Q: What does HSE06@PBE give for the (100) surface plane of monoclinic O₃SnZn (space group C2/m, no. 12) (19.0 Å thin film)?
A: The VBM depth below vacuum is 7.60 eV.

Q: What does LAK give for a two-dimensional (2D) nanosheet of rhombohedral GeSb₂Te₄ (space group R3m, no. 160) (2L) (remark: doubtful)?
A: The VBM depth below vacuum is 4.04 eV.

Task: estimate the PBEsol+D3 result for a two-dimensional (2D) nanosheet of Ga₂SSe (remark: doubtful).
Answer: VBM depth below vacuum 6.09 eV

Q: What does HSEsol give for the (101̄0) surface plane of w-AlN (10.8 Å thin film)?
A: The VBM depth below vacuum is 6.55 eV.
In the lab, AlN (P63mc) shows an ionisation energy of 9.5 eV (air-exposed epitaxial film, unchanged after sputter and anneal, synchrotron ARUPS).

Q: What does DFT-PBE give for the (101) surface plane of tetragonal La₂O₂Te (space group I4/mmm, no. 139) (7.9 Å thin film)?
A: The VBM depth below vacuum is 2.81 eV.

Task: estimate the DFT-PBE result for the (101̄0) surface plane of trigonal Al₃O₆Sc (space group P3̄m1, no. 164) (5.4 Å thin film).
Answer: VBM depth below vacuum 6.44 eV

Task: estimate the PBEsol+U result for the (10-10) surface of RbFeMo2O8 (space group P-3m1) (14.6 Å film) (remark: doubtful).
Answer: VBM depth below vacuum 5.24 eV

Task: estimate the DFT-PBEsol result for the (112̄0) surface plane of rhombohedral N₂NaTa (space group R3̄m, no. 166) (7.8 Å thin film).
Answer: VBM depth below vacuum 3.72 eV

Task: estimate the DFT-PBEsol result for the (001) surface plane of low cristobalite (O₂Si) (7.0 Å thin film).
Answer: VBM depth below vacuum 8.07 eV
Experimentally, O2Si (amorphous) has an ionisation energy of 9.4 eV.

Q: What does HSE06@PBE give for the (010) surface plane of monoclinic Ge₂STe (space group Cm, no. 8) (6.0 Å thin film)?
A: The VBM depth below vacuum is 5.29 eV.

Q: What does HSE06@PBE give for the (010) surface plane of orthorhombic GaIn₂P₃ (space group Imm2, no. 44) (18.2 Å thin film)?
A: The VBM depth below vacuum is 5.47 eV.

Task: estimate the DFT-PBEsol result for the (001) surface plane of cubic S₂Sn (space group Fd3̄m, no. 227) (5.2 Å thin film).
Answer: VBM depth below vacuum 5.91 eV
When S2Sn (2H polytype, hexagonal layered, P-3m1) is measured, the ionisation energy is 6.44 eV (single crystal, (001) face, 300 K, XPS valence band and secondary electron cut-off).

Q: What does vdW-DF give for the (11-20) surface of GaAlO3 (space group R3c) (7.3 Å film)?
A: The VBM depth below vacuum is 7.15 eV.

Task: estimate the DFT-PBE result for the (10-10) surface of Na3LiI4 (space group R-3m) (3.9 Å film).
Answer: VBM depth below vacuum 5.55 eV

Task: estimate the PBE+D3(BJ) result for the (0001) surface plane of β-N₄Si₃ (5.9 Å thin film).
Answer: VBM depth below vacuum 6.37 eV

Task: estimate the DFT-r2SCAN result for the (010) surface plane of orthorhombic GeSc₂SeTe₃ (space group Imm2, no. 44) (11.6 Å thin film).
Answer: VBM depth below vacuum 4.71 eV